Calculated properties

PET-OMat-S (machine-learned potential) predicts that MgYZn2Al in I-4m2 has a volume of 19.8 Å³ per atom.

PET-OMAD-S+D3(BJ) (machine-learned potential) predicts that ε-InSe has a volume of 27.3 Å³ per atom.

MACE-MPA-0 (machine-learned potential) predicts that V6Mo in R-3 has a volume of 13.7 Å³ per atom.

DFT-PBEsol predicts that Ta4NiIr7 in C2/m has a volume of 14.8 Å³ per atom.

optB86b-vdW gives Mg4CuGa in I422 a volume of 19.0 Å³ per atom.

optB88-vdW predicts that Al4P3Bi in R3m has a volume of 23.3 Å³ per atom.

DFT-PBEsol predicts that Ca4S3Se in P4/mmm has a volume of 23.2 Å³ per atom.

PET-OMat-S (machine-learned potential) predicts that BeHg4Te5 in I-4 has a volume of 33.4 Å³ per atom.

DFT-r2SCAN predicts that In2AlP2As in Cm (at 0.5 GPa) has a volume of 24.5 Å³ per atom.

DFT-PBEsol predicts that ZrRuIr6 in P4/mmm has a volume of 14.6 Å³ per atom.

PET-MAD-S 1.6 (machine-learned potential) gives AuAlS2 in I-42d a volume of 20.9 Å³ per atom.

DFT-r2SCAN gives LaAuGe in P-6m2 a volume of 24.1 Å³ per atom. Measurements on LaAuGe (P63mc) find a volume of 23.45 Å³/atom (diffraction).

DFT (LDA) predicts that TiOs2Sn in Fm-3m has a volume of 15.2 Å³ per atom.

OFR2 gives Hf3CN in R3m a volume of 14.1 Å³ per atom.

DFT-HSE06 gives KBrF2 in P63/mmc a volume of 24.6 Å³ per atom.

DFT-PBEsol gives Zr4Nb4SnGe3 in Amm2 a volume of 18.8 Å³ per atom.

DFT-r2SCAN gives MnCoB in Ima2 a volume of 9.2 Å³ per atom.

DFT-r2SCAN gives RbSbO2 in C2/c a volume of 21.1 Å³ per atom.

PET-OMAD-S+D3(BJ) (machine-learned potential) predicts that CuInSe2 in Pm (at 0.5 gigapascals) has a volume of 20.7 Å³ per atom. Experiment gives CuInSe2 (I-42d) at ambient pressure a volume of 24.26 Å³/atom (diffraction).

r2SCAN+SOC predicts that CaZnGa2Al in F222 has a volume of 19.1 Å³ per atom.

SevenNet-l3i5 (machine-learned potential) gives Ca2SnGeS4 in P2/m a volume of 23.6 Å³ per atom.

DFT-r2SCAN gives Mg2Hg2S2SeTe in Cm a volume of 27.5 Å³ per atom.

DFT-r2SCAN predicts that CsAgTe in P-6m2 has a volume of 37.8 Å³ per atom.

DFT-r2SCAN gives Cd2Be2S3Se in Amm2 (at 7.5 gigapascals) a volume of 18.4 Å³ per atom.

DFT (LDA) predicts that Ta2W3 in R-3m has a volume of 16.1 Å³ per atom.

DFT-PBEsol predicts that SrAuBi in F-43m has a volume of 29.3 Å³ per atom. Measurements on SrAuBi (P63/mmc) find a volume of 28.80 Å³/atom (diffraction).

SevenNet-0 (machine-learned potential) gives θ-Al2O3 in C2/m (-1.5% uniaxial strain along [010]) a volume of 9.6 Å³ per atom. In the lab, unstrained Al2O3 (C2/m) shows a volume of 9.37 Å³/atom (diffraction).

DFT (LDA) gives Cu2Sc2STe3 in C2 (+0.5% equibiaxial strain in (100)) a volume of 21.9 Å³ per atom.

r2SCAN+D3(BJ)-ATM gives Cs2TiIBr4Cl in I4mm a volume of 35.2 Å³ per atom.

vdW-DF3-opt1 predicts that Ti3InN in Pm-3m (-1% equibiaxial strain in (001)) has a volume of 14.4 Å³ per atom.

DFT-PBEsol predicts that NaAsTe2 in R3m has a volume of 28.3 Å³ per atom.

SevenNet-0 (machine-learned potential) gives Sr2BiH2 in I4/mmm (remark: doubtful: it relaxed to a cell whose proportions differ from the given one's by over 8%) a volume of 24.1 Å³ per atom.